DFT results

Formula, Symmetry, Theory, Result, lab value
Pt3Nb, P6_3/mmc, PBE, compression modulus 251 GPa, -
SnO, Pca21, r2SCAN+rVV10, calculated VBM–CBM gap 1.9 eV, SnO (P4/nmm): band gap = 0.7 eV
NiRe2W, Cmcm, r2SCAN, occupied Ni d-state mismatch relative to palladium 0.48 eV, -
PdNb3B6, Pmmn, r2SCAN, mass density 7.57 g/cm3; cohesive energy Ec 6.69 eV per atom; DOS at the Fermi level 0.326 per eV per atom, -